Simulation summary

Calculations on CsCl-type ZrRu (+2.4% biaxial strain parallel to (001), zero out-of-plane strain) with r2SCAN meta-GGA (remark: without LO-TO splitting) yield a maximum zone-center phonon frequency (no LO-TO splitting) of 168 cm^-1.

Calculations on α-Ga2O3 ([0001], [1-100] shear strain component = +3%) with HSE06@PBE yield a theoretical E_g (direct) of 4.582 eV. Experimentally, unstrained Ga2O3 (α (corundum), R-3c) has a smallest direct gap of 5.3 eV.

Calculations on ordered Al0.75In0.25N in Cm ([010] axis strained uniaxially by +1.5%) with PET-OMat-S (machine-learned potential) yield an elastic strain energy of 2.199 meV/atom and a uniaxial stress (tension positive) of 3.843 GPa.

Calculations on YAgSTe in Pmm2 with r2SCAN meta-GGA yield an atomic volume of 25.9 Å³/atom.

With DFT (PBEsol), we obtain for Na2CO3 in C2/m (+2% biaxial strain parallel to (010), zero out-of-plane strain) a theoretical bandgap energy of 3.77 eV.

Calculations on LaBC in I4mm with DFT (PBEsol) yield an a-axis lattice constant of 3.976 angstrom, a c lattice constant of 6.812 angstrom, a density of 4.988 g/cm³ and a mean nearest-neighbour distance of 1.805 angstrom.

With PBE+D3(BJ), we obtain for ZnSiN2 in R3m a conduction-band effective mass of 0.22 m0.

Calculations on HfTa3Si3Ge in Pm with MACE-MPA-0 (machine-learned potential) yield a bulk elastic modulus of 178 GPa.

Calculations on SnSiC2 in R3m (+2.4% biaxial strain in the (0001) plane) with DFT (PBEsol) yield a strain perpendicular to the (0001) plane of -0.749 %.

Calculations on AgSn2 in Fm-3m with DFT (PBEsol) yield a G_VRH of 3.78 GPa, an E_VRH of 11.13 GPa, a C11 of 85.56 GPa, a C12 of 57.04 GPa, a C44 of 0.84 GPa and a Poisson's ratio from the Hill-averaged bulk and shear moduli of 0.472.

Calculations on InBAlN3 in P2_1 with HSE06@PBE yield a theoretical bandgap energy of 3.58 eV.

With HSE06@PBE, we obtain for Ba3MgNb2O9 in P-3m1 a theoretical E_g (direct) of 4.848 eV.

Calculations on sulvanite Cu3NbS4 in P-43m (on the lattice of Cu3VS4) with HSE06 hybrid DFT yield a theoretical bandgap energy of 2.65 eV.

With DFT (PBE), we obtain for ordered Cs0.5Li1.5S in P-3m1 (remark: without LO-TO splitting) a maximum zone-center phonon frequency (no LO-TO splitting) of 658 cm^-1.

Calculations on BaCaHf2O6 in P4/mmm (at 5 GPa) with DFT (PBE) yield an a-axis lattice constant of 4.119 angstrom, a c lattice constant of 8.234 angstrom, a density of 7.492 g/cm³, a mean nearest-neighbour distance of 2.215 angstrom and a mean distance between the calcium site and the 12 closest atoms of 2.872 angstrom.

With HSE06 hybrid DFT, we obtain for Al2InGaO6 in P-3m1 a theoretical E_g (direct) of 4.544 eV.

With DFT-LDA, we obtain for Hf5Ga3 in P6_3/mcm (biaxial ε_∥ = +2.4%, (0001) plane) a DOS within ~0.4 eV of E_F of 0.782 states/eV per atom.

With DFT (PBEsol), we obtain for ScInC3N6 in R3c a density of 3.064 g/cm³, a mean nearest-neighbour distance of 1.403 angstrom, an a-axis lattice constant of 6.025 angstrom, a c lattice constant of 28.95 angstrom and a mean distance between the scandium site and the 6 closest atoms of 2.191 angstrom.

Calculations on BiTe in P63/mmc with PBE+D3(BJ) yield a density of 6.909 g/cm³, a mean nearest-neighbour distance of 3.110 angstrom, an a-axis lattice constant of 5.387 angstrom, a c lattice constant of 6.439 angstrom and a closest interatomic contact involving bismuth of 3.110 angstrom. In experiments on BiTe (tsumoite, P-3m1), the density is 8.23 g/cm³ (calculated from X-ray cell).

Calculations on PdCo in R-3m (biaxial ε_∥ = -0.75%, (0001) plane) with r2SCAN meta-GGA (remark: not the ground state) yield a magnetization M of 0.00 μB/atom. When unstrained PdCo (alloy, Fm-3m) is measured, the saturation moment per atom is 1.165 μB (magnetic induction).

Calculations on Hf3Nb3Si2 in R32 with DFT (PBEsol) yield a DOS within ~0.2 eV of E_F of 1.223 states/eV per atom.

With DFT (PBEsol), we obtain for RuO2 in P42/mnm an atomic volume of 10.2 Å³/atom. As measured, it has a volume of 10.46 Å³/atom (diffraction).

With optB88-vdW, we obtain for Rb2ScAgBr6 in Fm-3m (biaxial ε_∥ = +1.5%, (111) plane) a theoretical E_g (direct) of 2.895 eV.

Calculations on KCsClI in P4/mmm (under an applied pressure of 0.5 GPa) with WC yield an atomic volume of 43.6 Å³/atom.